| formula | symmetry | system | method | remark | result | expt. |
|---|---|---|---|---|---|---|
| Pb₂GeSi₂ | R3̄m | same cell size and shape as Sn₂GeSi₂ | TM | doubtful: a control may not isolate what it is meant to, or may not be quite as described | density of states N(E) averaged over approximately EF ± 0.2 eV 0.263 states/eV per atom | - |
| intermetallic Zr₅Co₄Cu | P4/mmm | - | r²SCAN | - | density of states N(E) averaged over approximately EF ± 0.2 eV 1.056 states/eV per atom | - |
| intermetallic Fe₄Al₃ | I4/mmm | ε_[001] = +3%, uniaxial | DFT-LDA | - | density of states N(E) averaged over approximately EF ± 0.2 eV 0.739 states/eV per atom; DOS spin polarization near EF -14.91 %; maximum spin magnetic moment on a single atom 2.027 μB | - |
| intermetallic NbRh | P4/mmm | under +2.4% shear between [100] and [001] | HSE | - | density of states N(E) averaged over approximately EF ± 0.2 eV 0.683 states/eV per atom; avg. Fermi velocity vF 7.192 10⁵ m/s; E(ε) − E(0) 3.391 meV/atom; tangential stress 2.870 GPa | - |
| tungsten germanide WGe | P2₁3 | ε_[111] = -3%, uniaxial | MS-B86bl | - | density of states N(E) averaged over approximately EF ± 0.2 eV 0.597 states/eV per atom | - |
| intermetallic MoNi₂ | Fd3̄m | same cell size and shape as NbNi₂ | DFT-LDA | - | density of states N(E) averaged over approximately EF ± 0.2 eV 1.452 states/eV per atom; maximum spin magnetic moment on a single atom 0.000 μB | - |
| CaPdZnGe | R3m | - | r²SCAN | - | density of states N(E) averaged over approximately EF ± 0.2 eV 0.438 states/eV per atom; avg. Fermi velocity vF 5.896 10⁵ m/s; direction-averaged Drude plasma frequency 4.796 eV; intraband plasma energy for polarisation parallel to the basal plane 5.168 eV; bare c-axis plasma frequency ωp,c 3.947 eV; product of resistivity and electron mean free path, averaged over directions 14.60 10⁻¹⁶ Ω m² | - |
| Ti4NiGaC2 | P-6m2 | - | GGA-PBEsol | - | density of states N(E) averaged over approximately EF ± 0.2 eV 0.498 states/eV per atom; G_VRH 92.60 GPa; Young's modulus (Voigt–Reuss–Hill average) 234.3 GPa; elastic constant C11 301.9 GPa; elastic constant C12 84.43 GPa; elastic constant C13 113.5 GPa | - |
| Ir2CuZn | C2/m | - | GGA-PBEsol | - | density of states N(E) averaged over approximately EF ± 0.2 eV 0.893 states/eV per atom; avg. Fermi velocity vF 3.320 10⁵ m/s; G_VRH 94.67 GPa; Young's modulus (Voigt–Reuss–Hill average) 252.7 GPa; polycrystalline Poisson's ratio ν (Hill average) 0.335; longitudinal wave velocity of the polycrystalline aggregate 4.876 km/s | - |
| Cu2Sb-type manganese aluminum germanide | P4/nmm | external pressure of 15 GPa | HSE | - | density of states N(E) averaged over approximately EF ± 0.2 eV 0.335 states/eV per atom; DOS spin polarization near EF -29.54 %; maximum spin magnetic moment on a single atom 3.370 μB | MnAlGe (P4/nmm) at ambient pressure: ordered moment = 1.4 μB (powder, for Mn, neutron diffraction) |
| intermetallic Zn₅Cu₃ | P4/mmm | - | DFT-LDA | - | density of states N(E) averaged over approximately EF ± 0.2 eV 0.225 states/eV per atom | - |
| intermetallic MgYAu₂Cd₂ | P3̄m1 | - | r²SCAN+D3(BJ)-ATM+SOC | - | density of states N(E) averaged over approximately EF ± 0.2 eV 0.435 states/eV per atom | - |
| intermetallic ScNiPdIn | F4̄3m | - | optB88-vdW | - | density of states N(E) averaged over approximately EF ± 0.2 eV 0.579 states/eV per atom; avg. Fermi velocity vF 5.439 10⁵ m/s | - |
| Ti2TaAl5 | Pmmm | - | r²SCAN+rVV10 | - | density of states N(E) averaged over approximately EF ± 0.2 eV 0.379 states/eV per atom | - |
| scandium aluminum germanide Sc₂Al₃Ge | R3̄m | - | r²SCAN+SOC | - | density of states N(E) averaged over approximately EF ± 0.2 eV 0.334 states/eV per atom | - |
| intermetallic Sc₂CoAg | P4/mmm | external pressure of 6 GPa | MS-PBEl | - | density of states N(E) averaged over approximately EF ± 0.2 eV 0.567 states/eV per atom; avg. Fermi velocity vF 5.108 10⁵ m/s; DOS spin polarization near EF 16.79 %; maximum spin magnetic moment on a single atom 1.251 μB | - |
| intermetallic Zr₂Cd | I4/mmm | - | BLYP | - | density of states N(E) averaged over approximately EF ± 0.2 eV 0.902 states/eV per atom; avg. Fermi velocity vF 3.261 10⁵ m/s | - |
| Ga₄N₃Sb | P3m1 | - | DFT-LDA | - | density of states N(E) averaged over approximately EF ± 0.2 eV 0.134 states/eV per atom | - |
| zirconium tantalum tin sulfide ZrTaSnS₆ | P3m1 | same cell size and shape as ZrTaSnSe₆ | r²SCAN+D3(BJ) | - | density of states N(E) averaged over approximately EF ± 0.2 eV 0.312 states/eV per atom | - |
| intermetallic WTa | Fd3̄m | - | DFT-LDA | - | density of states N(E) averaged over approximately EF ± 0.2 eV 0.661 states/eV per atom | - |
| intermetallic Zr₃Al | P6₃/mmc | - | r²SCAN+rVV10 | - | density of states N(E) averaged over approximately EF ± 0.2 eV 0.805 states/eV per atom | - |
| Hf2GeN | P63/mmc | +2.4% biaxial strain in the (0001) plane | HSE | - | density of states N(E) averaged over approximately EF ± 0.2 eV 0.351 states/eV per atom; mean in-plane stress σ∥ (positive = tensile) 5.640 GPa | - |
| intermetallic TiTaWAg | P4mm | same cell size and shape as TiTaWRu | GGA-PBEsol | - | density of states N(E) averaged over approximately EF ± 0.2 eV 0.932 states/eV per atom; avg. Fermi velocity vF 3.506 10⁵ m/s; direction-averaged Drude plasma frequency 4.999 eV; intraband plasma energy for polarisation parallel to the basal plane 4.743 eV; bare c-axis plasma frequency ωp,c 5.476 eV; product of resistivity and electron mean free path, averaged over directions 8.299 10⁻¹⁶ Ω m² | - |
| CrB-type tantalum monoboride | - | +1.6% (001) biaxial strain | WC | - | density of states N(E) averaged over approximately EF ± 0.2 eV 0.230 states/eV per atom; avg. Fermi velocity vF 6.264 10⁵ m/s | - |